r²SCAN run on Cu₄PbCaO₆ [P2₁/m] finished: volume = 13 Å³/atom
r²SCAN run on Bi₂BaSe₆ [P-31m] finished: formation energy = -0.5 eV/atom
SevenNet-l3i5 (machine-learned potential) run on ZnGeP2 [Pmn21] finished: volume = 21 Å³/atom [observed: ZnGeP2 (I-42d): volume = 20.05 Å³/atom (diffraction)]
WC run on D019 PtCo₃, spins parallel finished: density of states within about 0.2 eV of the Fermi level = 0.643 states/eV per atom, spin polarisation near the Fermi level = -50.77 %, largest spin moment on one atom = 1.845 μB
rVV10 run on C₁₀H₁₀O₂S₂ [C2/c], -0.75% biaxial strain in the (010) plane finished: electron effective mass = 2.61 m_e
vdW-DF2 run on Sn₂Hf [P6₄22] (remark: doubtful: it includes the strain energy of another functional's geometry) finished: formation energy = 0.2 eV/atom
r²SCAN run on AlMg₂SrGe [I4mm] finished: density = 3.224 g/cm³, mean distance to the nearest neighbour = 2.834 Å, lattice constant a = 4.539 Å, lattice constant c = 35.37 Å, mean distance from the Al site to its 5 nearest neighbours = 2.808 Å
PET-OMat-S (machine-learned potential) run on CaMgC2N4 [R-3m] (remark: without LO-TO splitting) finished: highest zone-center phonon = 2274 cm-1
PBEsol+D3(BJ) run on AlAgSTe [P1], P1 order with 58% unlike pairs finished: theoretical band gap = 1.1 eV
PBEsol+D3(BJ) run on Ga₃Se₂S [P3m1] finished: volume = 22 Å³/atom
r²SCAN run on Bi5As4Se [Immm] finished: volume = 27 Å³/atom
PET-OMat-S (machine-learned potential) run on YB6 [Pm-3m], -2% biaxial strain in the (110) plane finished: energy relative to the unstrained cell = 6.852 meV/atom, mean in-plane stress, positive in tension = -5.768 GPa
PBEsol run on In₂CN₂O₂ [P-3m1] finished: formation energy = -0.7 eV/atom
r²SCAN run on InAuPdZr [F-43m], -2% biaxial strain in the (111) plane finished: density of states within about 0.2 eV of the Fermi level = 0.416 states/eV per atom, mean Fermi velocity = 6.131 10⁵ m/s, energy relative to the unstrained cell = 12.12 meV/atom, mean in-plane stress, positive in tension = -5.176 GPa
PBEsol run on MgY2Ni9 [R3m] finished: bulk modulus = 152 GPa
ωB97X run on Rb2Ag2HfTe4 [C2/m], +2% biaxial strain in the (001) plane, other dimensions held finished: theoretical band gap = 5.0 eV
OFR2 run on Sn₄MoS₈Se₂ [P3m1] (remark: doubtful: it includes the strain energy of another functional's geometry) finished: formation energy = -0.5 eV/atom
PBEsol run on Ni₂PtFe₃ [Cmmm] finished: lattice constant a = 3.606 Å, lattice constant b = 10.70 Å, lattice constant c = 3.634 Å, density = 11.36 g/cm³, mean distance to the nearest neighbour = 2.497 Å
r²SCAN run on Al₄Pt₂Ti [R-3m], +1.5% biaxial strain in the (11-20) plane finished: magnetic moment = 0.1 μB/atom
MVS run on GaInAg₂O₄ [P312] (remark: doubtful) finished: hole mass (harmonic mean over directions) = 1.358 m_e
EAM (force field) run on Ni₅Fe [P4/mmm], +3% biaxial strain in the (001) plane finished: energy relative to the unstrained cell = 10.74 meV/atom, mean in-plane stress, positive in tension = 4.784 GPa
PBEsol run on AlRu₄Nb₃ [R-3m] finished: bulk modulus = 252 GPa
r²SCAN run on NiAg₉Ta₂ [P4/mmm] (remark: doubtful) finished: formation energy = 0.5 eV/atom
r²SCAN run on α-GaAgO₂ finished: bulk modulus = 161 GPa [observed: bulk modulus = 172 GPa (delafossite, powder, high-pressure X-ray diffraction)]
PET-OMAD-S (machine-learned potential) run on Cu₄Pt₃ [R3m], at 3 GPa finished: volume = 13 Å³/atom
HSE06 run on Hg2Mg2S3Te [Cm] finished: theoretical band gap = 1.1 eV
PET-OMat-S (machine-learned potential) run on RuVTi₂N₄ [P-6m2] (remark: without LO-TO splitting) finished: highest zone-center phonon = 638 cm-1
PBEsol run on CoGa2Al6 [P-62m] (remark: without LO-TO splitting) finished: highest zone-center phonon = 325 cm-1
PBEsol run on Al5P2As2Sb [R3m] finished: formation energy = -0.4 eV/atom
r²SCAN run on VTaNb₃N₅ [Cm], +1% biaxial strain in the (001) plane finished: lattice constant a = 7.669 Å, lattice constant b = 2.950 Å, lattice constant c = 9.838 Å, density = 9.110 g/cm³, mean distance to the nearest neighbour = 2.171 Å, shortest distance from Nb to its first shell of neighbours = 2.114 Å
HSE06 run on TiSc₈P₆ [R-3], at 1.5 GPa finished: theoretical band gap = 0.0 eV
SCAN run on orthorhombic SnAg₃ (remark: doubtful: it includes the strain energy of another functional's geometry) finished: formation energy = 0.0 eV/atom [observed: formation enthalpy = -18.76 kJ/mol (298.15 K, solid-state EMF at 327-427 K)]